PBEsol gives LiSb2 (No. 63) a distance from lithium to the furthest atom in its first coordination sphere of 3.203 Å.
r2SCAN+rVV10 predicts that ZrSiO4 (No. 119) (remark: doubtful) has an electron effective mass of 1.19 m_e.
PBEsol gives Ti2SiGe (Pmmm) (+3% shear strain between [010] and [001]) a near-Fermi-level density of states (DOS, window half-width ≈ 0.2 eV) of 0.559 states/eV per atom, a strain energy per atom of -1.217 meV per atom and a shearing stress of -0.675 GPa.
PBE gives L21 MnNi2Ge (under 10 GPa) a cell parameter a of 5.702 Å, a mass density of 8.775 g/cm3, an average nearest-neighbor distance of 2.469 Å, a minimum first-shell distance around Ge of 2.469 Å, a distance from germanium to the furthest atom in its first coordination sphere of 2.469 Å and a volume change of -5.323 %. Measurements on MnNi2Ge (L2_1 Heusler, cubic, Fm-3m) at ambient pressure find a = 5.822 Å (300 K, x-ray diffraction).
B3LYP gives ScYAl2O6 (No. 164) (biaxial ε∥ = +1.6%, (11-20) plane) a calculated direct band gap of 6.332 eV.
PBEsol gives MgZn2S2Se (No. 156) a static k value of 8.7.
r2SCAN gives Mg2BrCl3 (No. 2) (remark: doubtful: it includes the strain energy of another functional's geometry) a ΔE relative to the Cm configuration of -1.602 meV per atom.
PBE gives 21R-SiC a total energy with respect to the P63mc structure of 0.06 meV per atom.
LDA predicts that SrSc2HfO6 (No. 44) (under 16 GPa) has a calculated direct band gap of 3.953 eV.
WC predicts that InFeNP (No. 25) (+3% (001) biaxial strain, out-of-plane dimension fixed) has a near-Fermi-level density of states (DOS, window half-width ≈ 0.2 eV) of 0.608 states/eV per atom and a Fermi velocity averaged over the Fermi surface of 3.379 10⁵ m/s.
r2SCAN gives chalcopyrite AgGaS2 (No. 122) a V/N of 21.5 Å³ per atom. Measurements on AgGaS2 (I-42d) find a volume of 21.30 Å³/atom (diffraction).
r2SCAN+rVV10 predicts that Hg2AuBi (No. 216) has a near-Fermi-level density of states (DOS, window half-width ≈ 0.2 eV) of 0.519 states/eV per atom and a Fermi velocity averaged over the Fermi surface of 8.153 10⁵ m/s.
PBE+U predicts that SrNd3Ni2O8 (Amm2) has a V/N of 13.0 Å³ per atom.
PBEsol gives c-Na3PS4 a bulk modulus of 26 GPa.
PBE0@PBE predicts that calcite-type GaBO3 (+3% (0001) biaxial strain, out-of-plane dimension fixed) has a calculated direct band gap of 5.504 eV.
r2SCAN0 gives ScLa2InO6 (No. 146) a calculated band-gap energy of 6.67 eV.
MEAM (force field) gives L12 Fe3Pd (No. 221) (at 3 GPa, starting from the P4/mmm structure) a V/N of 12.5 Å³ per atom. In the lab, Fe3Pd (Pm-3m) at ambient pressure shows a volume of 13.91 Å³/atom (diffraction).
PET-MAD-S 1.6 (machine-learned potential) gives Ag2InSn (No. 65) a lowest zone-center optical phonon frequency (negative if imaginary) of 43.42 cm-1.
PBEsol gives PtCo3Ge2Si2 (Pm) (+2% uniaxial strain along [001]) a near-Fermi-level density of states (DOS, window half-width ≈ 0.2 eV) of 0.369 states/eV per atom, a strain energy per atom of 2.790 meV per atom and a uniaxial stress (+ tensile, − compressive) of 3.699 GPa.
PBEsol gives rhombohedral KNbO3 a total energy with respect to the P4mm structure of -1.41 meV per atom.
rSCAN predicts that SiSSe (No. 156) (remark: doubtful: it includes the strain energy of another functional's geometry) has a formation energy per atom of -0.46 eV/atom.
r2SCAN predicts that Mg2Cu (No. 180) has a near-Fermi-level density of states (DOS, window half-width ≈ 0.4 eV) of 0.305 states/eV per atom.
PBEsol gives GaAl7P8 (Pm) (+2% uniaxial strain along [010]) a lowest zone-center optical phonon frequency (negative if imaginary) of 91.08 cm-1, an ε∞ (isotropic average) of 8.680 and an isotropically averaged refractive index n(λ → ∞) of 2.946.
HSE06+D3(BJ) predicts that In4AlP2As3 (No. 5) has a calculated band-gap energy of 1.27 eV.
PBE+D3(BJ) gives SbTaP2Cl2 (P-6m2) (on the lattice of SbTaAs2Cl2) a near-Fermi-level density of states (DOS, window half-width ≈ 0.2 eV) of 0.505 states/eV per atom.
PBEsol predicts that LiFe6SnGe3 (No. 160) (biaxial ε∥ = -2.4%, (0001) plane) has a near-Fermi-level density of states (DOS, window half-width ≈ 0.4 eV) of 0.736 states/eV per atom, a spin polarization ratio near the Fermi energy of -50.91 %, a maximum local spin moment of 1.659 μ_B, a strain energy per atom of 15.47 meV per atom and an average in-plane stress (σxx + σyy)/2 (tensile > 0) of -8.650 GPa.
PBE+D3(BJ) gives TiSSe (No. 10) a V/N of 19.2 Å³ per atom.
PBE gives Ag5CuSn2 (No. 6) (uniaxially strained by -2.4% along [001]) a cell parameter a of 5.200 Å, a cell parameter along the b axis of 4.844 Å, a cell parameter along the c axis of 5.884 Å, a mass density of 9.413 g/cm3, an average nearest-neighbor distance of 2.896 Å and a minimum first-shell distance around Ag of 2.870 Å.
MACE-MPA-0 (machine-learned potential) predicts that SrZrO2Te (P4/mmm) (remark: without LO-TO splitting) has a highest Γ-point phonon frequency of 285 cm-1.
Stillinger-Weber (force field) predicts that Zn5S4Se (No. 160) has a single-crystal elastic constant C44 of 25.32 GPa.
LDA gives Al (biaxial ε∥ = -2.4%, (110) plane) (remark: doubtful: it includes the strain energy of another functional's geometry) a strain energy per atom of -0.987 meV per atom.
PBEsol predicts that LaTaO4 (No. 115) (with the lattice vectors of YTaO4) has a calculated band-gap energy of 1.43 eV.